PET-MAD-S 1.6 (machine-learned potential) run on orthorhombic PbSn3Nb2 (Fdd2) finished: polycrystalline transverse sound velocity = 2.317 km s⁻¹, elastic Debye temperature θD = 270.4 K
optB88-vdW run on portlandite (CaH2O2), neutral vacancy on the hydrogen sublattice (V(H)), 45-atom cell finished: calculated largest eigenvalue gap in the neighborhood of the Fermi level = 3.933 eV, calculated highest occupied to lowest unoccupied eigenvalue gap = 0.462 eV
SCAN0 run on BaAgSb (P-6m2), Bi substituting for Sb (site 2 of 2), 1 in 12 (remark: doubtful) finished: calculated largest eigenvalue gap in the neighborhood of the Fermi level = 1.227 eV, calculated highest occupied to lowest unoccupied eigenvalue gap = 1.227 eV
DFT (LDA) run on orthorhombic MgAl2O4 (magnesium aluminum oxide) (Cmcm), phosphorus-for-oxygen substitution (P(O)) (next to 2 Al and 2 Mg), 1 in 40 finished: total spin magnetic moment of the cell = 1 μ_B, largest local spin magnetic moment μ_spin = 0.532 μ_B
DFT (r2SCAN) run on orthorhombic AuScY2(010) slab (Imm2), 12.7 Å film finished: density of states N(E) averaged over approximately EF ± 0.2 eV = 1.316 states/eV per atom
hybrid DFT (HSE06) run on orthorhombic W2CaB6 (Immm), chlorine-for-boron substitution (Cl(B)) (8-fold site), 1 in 18 finished: density of states N(E) averaged over approximately EF ± 0.4 eV = 0.209 states/eV per atom
MACE-MPA-0 (machine-learned potential) run on TaRuSi (P21/m), (010) surface, 7.4 Å film finished: specific surface energy = 2.70 J/m2
EAM (force field) run on tetragonal Ag4Pd5Pt (P4/mmm) finished: incompressibility = 152 GPa
DFT (r2SCAN) run on CsAgS3 (C2/c), (010) surface, 12.9 Å film finished: specific surface energy = 0.21 J/m2
DFT-PBEsol run on monoclinic GaNi2P(010) slab (P2_1/c), 8.4 Å film finished: calculated VBM–CBM gap = 0.00 eV
MACE-MPA-0 (machine-learned potential) run on delta-SnAu (P6_3/mmc), germanium-for-gold substitution (Ge(Au)), 1 in 16 finished: ΔE_sub = 0.75 eV
PET-MAD-S 1.6 (machine-learned potential) run on 3R-silver aluminum oxide finished: average volume per atom = 11.0 Å³/atom; vs experiment: AgAlO2 (P63/mmc): volume 11.09 Å³/atom (diffraction)
DFT (LDA) run on tetragonal Ga6IrBa (P4/mmm), lanthanum-for-barium substitution (La(Ba)), 1 in 4 finished: ΔE_sub = -0.63 eV
PET-OMAD-S (machine-learned potential) run on orthorhombic HgCd2S3 (Cmc2_1) finished: average volume per atom = 24.9 Å³/atom
DFT (r2SCAN) run on hexagonal Sn2In3AlMn6Zr (P-6m2) finished: density of states N(E) averaged over approximately EF ± 0.4 eV = 0.589 states/eV per atom, electron spin polarization in an energy window around EF = -33.07 %, largest local spin magnetic moment μ_spin = 3.743 μ_B, mixing enthalpy with respect to P-6m2 ZrMn6AlSn5 and P-6m2 ZrMn6AlIn5 = 26.35 meV atom⁻¹
BEEF-vdW run on Cu4Pt4Au (Imm2) (remark: doubtful: it includes the strain energy of another functional's geometry) finished: mixing enthalpy with respect to Immm Pt8Au and Immm Cu8Au = -100.2 meV atom⁻¹